First-principles data

At the LDA level, FeNiCdPb in P4mm shows a magnetic moment of 0.68 μB/atom.

According to GGA-PBEsol, AgAlTi2O6 in P4/mmm (remark: doubtful: it includes the strain energy of another functional's geometry) has a formation energy of -2.15 eV/atom.

According to GGA-PBEsol, Li2MnN2 in P-3m1 (remark: without LO-TO splitting) has a highest phonon wavenumber at q = 0 (without LO–TO splitting) of 675 cm⁻¹.

Experimentally, SnSSe (alloy, P-3m1) has a band gap of 1.59 eV (nanostructure, diffuse reflectance). At the HSE level, SnSSe in Cm shows a computed VBM–CBM gap of 1.25 eV.

At the HSE06@PBE level, antifluorite lithium telluride (-3% uniaxial strain along [001]) shows a computed minimum direct band gap of 4.012 eV.

According to GGA-PBEsol, ordered AlP0.8As0.2 in I-4 (-3% biaxial strain in the (001) plane) has a static k value of 10.7.

According to GGA-PBEsol, ordered Ta0.5Nb0.5N in Imm2 (-1.5% biaxial strain in the (001) plane) has a distance from Nb to its farthest first-shell neighbor of 2.249 Å and a strain perpendicular to the (001) plane of 0.721 %.

According to LDA, B3 beryllium selenide has an atomic volume of 16.5 Å^3/atom.

According to GGA-PBEsol, CoCu2 in Fm-3m has an atomic volume of 13.2 Å^3/atom.

At the HSE06@PBE level, CdSbS2Br in C2/m (+3% uniaxial strain along [100]) shows a computed minimum direct band gap of 2.338 eV.

At the GGA-PBE level, ScAlN2 in P3m1 shows a computed VBM–CBM gap of 3.16 eV.

According to GGA-PBE, Hf3GeO8 in P-42m (on the lattice of Hf3ZrO8) has a mean nearest-neighbour distance of 1.987 Å and a mean bond length between the Ge site and its 4 nearest neighbours of 1.822 Å.

At the rev-vdW-DF2 level, AlB7N8 in Fmm2 (remark: doubtful: it includes the strain energy of another functional's geometry) shows a formation energy of -1.15 eV/atom.

At the PET-OMat-S (machine-learned potential) level, Ti2ZrMoC4 in C2/m (+2.25% biaxial strain in the (001) plane) shows an E(ε) − E(0) of 17.63 meV/atom and a mean in-plane normal stress in the tension-positive convention of 11.08 GPa.

Experiment gives CoPt (P4/mmm) a net moment of 1.2 μB/atom. According to LDA, L10 CoPt in P4/mmm (spins ferromagnetic) has a magnetic moment of 1.07 μB/atom.

According to GGA-PBE, Co2Cu in I4/mcm has a DOS near E_F (about ±0.2 eV) of 1.145 states/eV per atom, a spin polarisation in the vicinity of the Fermi level of -71.82 % and a largest atomic spin magnetic moment of 1.710 μB.